Simulation summary

rhombohedral Sb2Te3 (R-3m) was studied in r²SCAN+D4, where its atomic volume equals 33.1 Å³ per atom. Experiment gives Sb2Te3 (R-3m) a volume of 31.97 Å³/atom (302 K, diffraction).
Within optB88-vdW, LaOs4Sb12 (Im-3) is found to have an atomic volume of 24.8 Å³ per atom.
Within r²SCANh, CsInCl3 (I4/m) is found to have an atomic volume of 32.4 Å³ per atom.
Within LAK, Fe2P-type Pt2Ge is found to have an atomic volume of 16.1 Å³ per atom.
Within BLYP, cryolite (Na3AlF6) is found to have an atomic volume of 12.5 Å³ per atom. In the lab, Na3AlF6 (P21/c) shows a volume of 11.75 Å³/atom (diffraction).
Ba2TiO4 (P21/c) was studied in optB88-vdW, where its atomic volume equals 17.8 Å³ per atom. In the lab, it shows a volume of 17.65 Å³/atom (diffraction).
GdScS3 (Pnma) was studied in r²SCAN0, where its atomic volume equals 21.5 Å³ per atom. Experiment gives GdScS3 (Pnma) a volume of 21.24 Å³/atom (diffraction).
Within r²SCAN0, defect chalcopyrite CdGa2S4 (I-4) is found to have an atomic volume of 22.7 Å³ per atom. In experiments on CdGa2S4 (I-4), the volume is 22.37 Å³/atom (diffraction).
Within revPBE, K4Si23 (Pm-3n) is found to have an atomic volume of 20.9 Å³ per atom. Experiment gives K4Si23 (Pm-3n) a volume of 20.24 Å³/atom (diffraction).
C15 YIr2 was studied in LDA, where its atomic volume equals 17.2 Å³ per atom. Experiment gives it a volume of 17.75 Å³/atom (diffraction).
Fe2P-type Pd2Ge was studied in MACE-MPA-0 (a learned potential that was trained on PBE), at its own relaxed structure and not DFT's, where its atomic volume equals 15.5 Å³ per atom.
Within HSEsol, GdFeO3 perovskite is found to have an atomic volume of 11.2 Å³ per atom. As measured, it has a volume of 11.50 Å³/atom (diffraction).
marcasite-type CrSb2 was studied in r2SCAN, where its atomic volume equals 23.5 Å³ per atom. When CrSb2 (Pnnm) is measured, the volume is 22.59 Å³/atom (diffraction).
zinc-blende BP (F-43m) was studied in PET-OMat (a learned potential that was trained on PBE), at its own relaxed structure and not DFT's, where its atomic volume equals 11.7 Å³ per atom. Experiment gives it a volume of 11.77 Å³/atom (diffraction).
Within r²SCAN+D4, cotunnite-type CaH2 (Pnma) is found to have an atomic volume of 11.7 Å³ per atom. As measured, it has a volume of 12.23 Å³/atom (293 K, diffraction).
grossite CaAl4O7 was studied in r²SCAN0, where its atomic volume equals 12.2 Å³ per atom. In the lab, it shows a volume of 12.42 Å³/atom (295 K, diffraction).
Within revPBE+D3, BaSn5 (P6/mmm) is found to have an atomic volume of 28.8 Å³ per atom.
B2 RuAl was studied in MS2, where its atomic volume equals 13.2 Å³ per atom. As measured, it has a volume of 13.39 Å³/atom (diffraction).
Within B3LYP, pyrite-type RhSe2 is found to have an atomic volume of 19.4 Å³ per atom. In the lab, RhSe2 (Pa-3) shows a volume of 17.84 Å³/atom (diffraction).
Nd3Ga3Ge2O10S3 (P-62c) was studied in r2SCAN, where its atomic volume equals 15.4 Å³ per atom.
Within optB86b-vdW, C15 ZrCo2 is found to have an atomic volume of 13.4 Å³ per atom. Measurements on it find a volume of 13.89 Å³/atom (diffraction).
Within revPBE+D3, bcc Fe (Im-3m) is found to have an atomic volume of 11.0 Å³ per atom. Experimentally, Fe (Im-3m) has a volume of 11.64 Å³/atom (10 K, diffraction).
KCu4AsS4 (P21) was studied in revPBE (remark: it relaxed far from the starting structure), where its atomic volume equals 21.8 Å³ per atom. Experimentally, KCu4AsS4 (P21) has a volume of 19.65 Å³/atom (293 K, diffraction).
SbF3 (Ama2) was studied in HSE06, where its atomic volume equals 17.9 Å³ per atom. In the lab, SbF3 (Ama2) shows a volume of 16.76 Å³/atom (diffraction).